Calculations on CuAg<sub>3</sub>Hg<sub>2</sub>Si<sub>2</sub>S<sub>8</sub> (space group P1) (at 1.5 GPa) with DFT-PBEsol yield a volume of 20.5 Å³ per atom. Calculations on Ca<sub>2</sub>MgAu<sub>4</sub>Ga<sub>3</sub> (space group P-4m2) with r2SCAN+SOC yield a volume of 20.5 Å³ per atom. Calculations on Ni2AuCuIn8 (space group P422) with DFT-r2SCAN yield a volume of 19.5 Å³ per atom. With rVV10, we obtain for C<sub>6</sub>H<sub>6</sub>N<sub>2</sub>O<sub>4</sub>Se (space group Cc) a volume of 10.6 Å³ per atom. Calculations on In2GaAlN4 (space group Amm2) with DFT-HSE06 yield a volume of 13.0 Å³ per atom. Calculations on AgGaP2SeS5 (space group P1) with PET-MAD-S 1.6+D3(BJ) (machine-learned potential) yield a volume of 20.9 Å³ per atom. Calculations on Sn<sub>2</sub>Sb<sub>2</sub>Te<sub>3</sub>S<sub>2</sub> (space group Cm) (-3% biaxial strain in the (100) plane) with DFT-r2SCAN yield a volume of 30.1 Å³ per atom. Calculations on magnesium gallium selenide (space group R3m) with DFT-r2SCAN yield a volume of 22.8 Å³ per atom. Calculations on Pb<sub>3</sub>CdSSe<sub>3</sub> (space group P4mm) with DFT (LDA) yield a volume of 25.5 Å³ per atom. With MACE-MPA-0 (machine-learned potential), we obtain for In<sub>3</sub>Al<sub>2</sub>GaN<sub>5</sub>As (space group Cm) (-1.5% uniaxial strain along [010]) a volume of 14.9 Å³ per atom. With DFT-PBEsol, we obtain for scheelite-type PbWO4 (space group I41/a) (+1% uniaxial strain along [001]) a volume of 14.9 Å³ per atom. Experiment gives unstrained PbWO4 (I41/a) a volume of 14.89 Å³/atom (diffraction). Calculations on yttrium hexaboride (space group Pm-3m) (+3% uniaxial strain along [111]) with DFT-PBEsol yield a volume of 9.7 Å³ per atom. With SevenNet-0 (machine-learned potential), we obtain for BiInSe<sub>2</sub> (space group R-3m) a volume of 30.5 Å³ per atom. Calculations on CAtN (space group R3m) with DFT (LDA) yield a volume of 25.4 Å³ per atom. With DFT-PBEsol, we obtain for SnTiSe<sub>4</sub> (space group P-42c) a volume of 28.2 Å³ per atom. Calculations on C<sub>2</sub>Cl<sub>16</sub>Si<sub>6</sub> (space group P-1) (at 1.5 GPa) with rVV10 yield a volume of 22.3 Å³ per atom. With DFT-PBEsol, we obtain for AgAuN<sub>2</sub>O<sub>6</sub> (space group P2) (at 4 GPa) a volume of 12.0 Å³ per atom. With DFT-PBEsol, we obtain for Ca<sub>5</sub>Au<sub>2</sub> (space group C2/c) a volume of 30.6 Å³ per atom. In experiments on Ca5Au2 (C2/c), the volume is 31.50 Å³/atom (diffraction). With r2SCAN+D3(BJ), we obtain for selenium(IV) oxide (space group P2<sub>1</sub>2<sub>1</sub>2<sub>1</sub>) a volume of 14.3 Å³ per atom. When SeO2 (P42/mbc) is measured, the volume is 14.65 Å³/atom (173 K, diffraction). With DFT-HSE06, we obtain for Ta<sub>5</sub>Pb (space group Cmmm) a volume of 18.8 Å³ per atom. With AM05, we obtain for MoPt<sub>3</sub> (space group Pm-3m) (-0.75% biaxial strain in the (001) plane) a volume of 14.8 Å³ per atom. With DFT-HSE06, we obtain for NbAl<sub>6</sub> (space group C2/m) (+0.8% uniaxial strain along [001]) a volume of 16.6 Å³ per atom. Calculations on Pb<sub>3</sub>Ge<sub>7</sub> (space group I-4m2) with DFT-r2SCAN yield a volume of 28.0 Å³ per atom. Calculations on NaSmSe2 (space group R-3m) with PET-OMat-S (machine-learned potential) yield a volume of 27.2 Å³ per atom. With DFT-r2SCAN, we obtain for Sn<sub>3</sub>Ge<sub>3</sub>Se<sub>5</sub>Te (space group P3m1) a volume of 26.5 Å³ per atom. Calculations on NbIr<sub>2</sub>Co (space group P4/mmm) with DFT-r2SCAN yield a volume of 13.9 Å³ per atom. Calculations on SnGeSSe (space group Pm) with rev-vdW-DF2 yield a volume of 24.2 Å³ per atom. With PET-OMat-S (machine-learned potential), we obtain for Au<sub>8</sub>Ag (space group I4/mmm) a volume of 18.0 Å³ per atom. With DFT-PBEsol, we obtain for MgSbTe<sub>2</sub>Br (space group C2/m) a volume of 30.6 Å³ per atom. With PET-OMat-S (machine-learned potential), we obtain for La<sub>3</sub>Rh<sub>2</sub>ZnGa<sub>2</sub> (space group Cm) a volume of 23.6 Å³ per atom. Calculations on nitrogen dioxide (space group P-1) (at 4.5 GPa) with DFT (LDA) yield a volume of 9.4 Å³ per atom. Experimentally, NO2 (P21/c) at ambient pressure has a volume of 13.54 Å³/atom (228 K, diffraction). Calculations on BaBe2ZnB2O6F2 (space group P-3) (at 8 GPa) with SevenNet-l3i5 (machine-learned potential) yield a volume of 9.7 Å³ per atom.